compound, symmetry, system, theory, remark, result, experimental value
WRh(110) slab, #123, 9.7 Å film, DFT (r2SCAN), -, electronic DOS in a window of about ±0.2 eV centered on the Fermi energy 0.806 states/eV per atom, -
WAl(100) slab, #129, 13.0 Å film, r2SCAN+SOC, -, electronic DOS in a window of about ±0.2 eV centered on the Fermi energy 0.520 states/eV per atom, -
Fe2Co5Ge(100) slab, #55, 7.3 Å film, DFT (r2SCAN), -, electronic DOS in a window of about ±0.2 eV centered on the Fermi energy 0.545 states/eV per atom; spin polarization near E_F -30.92 %; maximum local spin moment 3.235 Bohr magnetons, -
AlBiS2(001) slab, #13, 11.8 Å film, hybrid DFT (HSE06), -, electronic DOS in a window of about ±0.2 eV centered on the Fermi energy 0.140 states/eV per atom, -
Co2PdNi2, I4/mmm, "(101) surface, 10.0 Å film", DFT (r2SCAN), -, electronic DOS in a window of about ±0.2 eV centered on the Fermi energy 0.879 states/eV per atom; spin polarization near E_F -66.97 %; maximum local spin moment 2.142 Bohr magnetons, -
Mn2PtPd, #47, -, OFR2, not the ground state, electronic DOS in a window of about ±0.2 eV centered on the Fermi energy 0.337 states/eV per atom; mean Fermi speed 6.987 10⁵ m/s; spin polarization near E_F -21.65 %; maximum local spin moment 3.952 Bohr magnetons, "Mn2PtPd (alloy, P4/mmm): ordered moment = 4.09 μB (for Mn, 296 K, neutron powder diffraction)"
MgLaCuZn, #216, -, HISS, -, electronic DOS in a window of about ±0.2 eV centered on the Fermi energy 0.382 states/eV per atom; mean Fermi speed 5.072 10⁵ m/s, -
TiTa2NbC4(110) slab, #123, 4.4 Å film, r2SCAN+SOC, -, electronic DOS in a window of about ±0.2 eV centered on the Fermi energy 0.381 states/eV per atom, -